Computed values

[MACE-MPA-0+D3(BJ) (machine-learned potential)] Ba2BiTaO6 (space group No. 38), input structure: Amm2 (No. 38): formation energy from the elements = -2.68 eV/atom
[DFT (PBE)] ScInGa2O6 (space group No. 8), (001) in-plane biaxial strain of +2%, no out-of-plane cell relaxation: electron effective mass m* = 0.25 mₑ
[SevenNet-l3i5 (machine-learned potential)] ZrW2TaSi4 (space group Pm): minimum optical phonon frequency ω_min at the Γ point (imaginary modes negative) = 79.14 cm-1
[DFT (PBE)] Ag3Sn (space group No. 225): volume per atom = 19.6 A^3/atom; vs measured: Ag3Sn (Pmmn): volume = 18.49 Å³/atom (diffraction)
[DFT (PBE)] Cs2HgO2 (space group No. 139), biaxial ε∥ = +1%, (001) plane: unit cell dimension a = 4.588 Å, cell length c = 14.52 Å, volumetric mass density = 5.415 g/cm3, mean NN distance = 2.356 Å, smallest first-neighbour distance of oxygen = 2.001 Å, maximum distance from O to its first-shell neighbors = 2.001 Å; vs measured: unstrained Cs2HgO2 (I4/mmm): a = 4.35, c = 14.51 Å (diffraction)
[HSE06 hybrid DFT] Ge3Si (space group Pmn21): calculated minimum vertical band gap = 0.768 eV
[DFT (PBE)] LaBiTi2O6 (space group No. 156), 2.5 GPa: calculated band gap = 0.00 eV
[DFT (PBEsol)] Ni4InGe (space group P-6m2): electronic DOS in a window of about ±0.2 eV centered on the Fermi energy = 0.588 states/eV per atom
[PET-MAD-S 1.6 (machine-learned potential)] CdHg2ZnS4 (space group Cm): volume per atom = 24.1 A^3/atom
[GFN1-xTB (tight binding)] TiS2, sheet (remark: without LO-TO splitting): highest Γ-point phonon frequency = 307 cm-1
[RPBE] Li2AgBi (space group Fm-3m): electronic DOS in a window of about ±0.2 eV centered on the Fermi energy = 0.330 states/eV per atom, Fermi-surface average of vF = 6.556 10⁵ m/s
[rigid-ion Morse (force field)] cubic barium zirconate (space group No. 221), biaxial ε∥ = -2.25%, (001) plane: energy difference ΔE with respect to the unstrained lattice = 21.65 meV atom⁻¹, mean biaxial stress (tension positive) = -11.07 GPa